First-principles data

scandium titanium oxide (Sc2TiO5) (Cmc21)
functional: G0W0@r²SCAN
lowest direct r2SCAN+G0W0 bandgap: 5.57 eV
offset of the smallest direct gap above the band gap in G0W0 starting from r2SCAN: 0.04 eV

CdSiP2 (I-42d), start: r²SCAN
functional: G0W0@r²SCAN
lowest direct r2SCAN+G0W0 bandgap: 2.12 eV
offset of the smallest direct gap above the band gap in G0W0 starting from r2SCAN: 0.00 eV
experiment: smallest direct gap 2.75 eV (chalcopyrite, 300 K, electroreflectance)

cadmium zinc sulfide (CdZn2S3) (Cc), start: r²SCAN
functional: G0W0@r²SCAN
lowest direct r2SCAN+G0W0 bandgap: 3.10 eV
offset of the smallest direct gap above the band gap in G0W0 starting from r2SCAN: 0.00 eV

ordered RuSe0.5S1.5 (P21), start: r²SCAN
functional: G0W0@r²SCAN
lowest direct r2SCAN+G0W0 bandgap: 1.18 eV
offset of the smallest direct gap above the band gap in G0W0 starting from r2SCAN: 0.30 eV

Y3SbO7 (Cmcm), start: r²SCAN
functional: G0W0@r²SCAN
lowest direct r2SCAN+G0W0 bandgap: 5.77 eV
offset of the smallest direct gap above the band gap in G0W0 starting from r2SCAN: 0.26 eV

Ca3PdAs2 (Pnma), start: r²SCAN
functional: G0W0@r²SCAN
lowest direct r2SCAN+G0W0 bandgap: 0.73 eV
offset of the smallest direct gap above the band gap in G0W0 starting from r2SCAN: 0.01 eV

zirconium tin oxide (ZrSnO4) (Cmmm), start: r²SCAN
functional: G0W0@r²SCAN
lowest direct r2SCAN+G0W0 bandgap: 4.35 eV
offset of the smallest direct gap above the band gap in G0W0 starting from r2SCAN: 0.00 eV

monoclinic As2Se3 (P21/c), start: r²SCAN
functional: G0W0@r²SCAN
lowest direct r2SCAN+G0W0 bandgap: 2.43 eV
offset of the smallest direct gap above the band gap in G0W0 starting from r2SCAN: 0.23 eV
experiment: As2Se3 (phase not stated): smallest direct gap 2.0 eV (single crystal, 300 K, optical absorption)

wolframite-type ScNbO4 (P2/c), start: r²SCAN
functional: G0W0@r²SCAN
lowest direct r2SCAN+G0W0 bandgap: 5.52 eV
offset of the smallest direct gap above the band gap in G0W0 starting from r2SCAN: 0.04 eV
experiment: optical gap 4.8 eV (from a fit with excitons, not a Tauc plot, at room temperature, by diffuse reflectance, on a powder)

In3PTe3 (Pmn21), start: r²SCAN
functional: G0W0@r²SCAN
lowest direct r2SCAN+G0W0 bandgap: 0.69 eV
offset of the smallest direct gap above the band gap in G0W0 starting from r2SCAN: 0.00 eV

Mg3 O6 Te1 (R-3), start: r²SCAN
functional: G0W0@r²SCAN
lowest direct r2SCAN+G0W0 bandgap: 6.73 eV
offset of the smallest direct gap above the band gap in G0W0 starting from r2SCAN: 0.25 eV

ordered inverse spinel Mg2TiO4, start: r²SCAN
functional: G0W0@r²SCAN
lowest direct r2SCAN+G0W0 bandgap: 6.09 eV
offset of the smallest direct gap above the band gap in G0W0 starting from r2SCAN: 0.00 eV